low cristobalite (silicon(IV) oxide) | GGA-PBEsol | lattice parameter along the a axis 5.046 Å | unit-cell parameter c 7.037 Å; vs lab value: a = 4.978, c = 6.948 Å (single crystal, single-crystal X-ray diffraction)
ZnSnO3, (001) film, about 12 Å thick, with S for the outermost O | GGA-PBEsol | conduction band minimum below the vacuum level 5.71 eV
2H-silver cobaltite(112̄0) surface (space group P6₃/mmc), 7.2-Å-thick slab | HSEsol | conduction band minimum below the vacuum level 4.05 eV
boron nitride, 2D slab | DFT-LDA | valence band maximum below the vacuum level 6.11 eV
anatase-type zirconium(IV) oxide, N dopant on an O site, substitution level 1/20 | HSE06@PBE | theoretical largest E_g near the Fermi energy 2.530 eV | theoretical gap between the highest occupied and lowest unoccupied levels 2.399 eV | net spin magnetic moment per cell 1 Bohr magnetons | largest single-site spin moment (m_max) 0.257 Bohr magnetons; vs lab value: undoped ZrO2 (phase not stated): band gap 5.8 eV
HgSbSe₂S, 2D slab | PBEsol+D3 (remark: doubtful: it includes the strain energy of another functional's geometry) | mixing enthalpy ΔH_mix with respect to HgSbS₃ and HgSbSe₃ in the same 2D structure 1.023 meV atom⁻¹
ZrTiS₄ (space group P3̄m1), neutral vacancy on the Zr sublattice, 24-atom simulation cell, +1% equibiaxial strain parallel to (0001) | PBE+D3(BJ) (remark: doubtful: the moment doesn't fit the electron count, so bands are partly filled on this k-mesh) | net spin magnetic moment per cell 2.353 Bohr magnetons | largest single-site spin moment (m_max) 0.212 Bohr magnetons
CdZn₂O₃ (space group P6₃mc), P dopant on an O site (next to 3 Cd and 1 Zn), substitution level 1/18 | GGA-PBEsol | net spin magnetic moment per cell 1 Bohr magnetons | largest single-site spin moment (m_max) 0.277 Bohr magnetons
AlSb (space group F-43m), (110) surface, 6.6 Å film | DFT-LDA (remark: doubtful) | WF 5.08 eV; vs lab value: work function 4.86 eV ((110) face)
MnWO4 (space group P2/c), (001) surface, 7.5 Å film | GGA-PBE | valence band maximum below the vacuum level 5.15 eV
SnGe₃SSe₃ (space group Pm), Ga dopant on a Ge site (next to 1 S and 2 Se), substitution level 1/12 | r²SCAN+rVV10 | lattice parameter along the a axis 4.567 Å | b 3.832 Å | unit-cell parameter c 10.93 Å | average bond length at the dopant site (3 nearest neighbors) 2.463 Å | volumetric strain based on volume per atom 0.102 %
TaSiC₂ (space group R3m) | GGA-PBEsol | lowest zone-center optical phonon frequency (negative if imaginary) 136.3 1/cm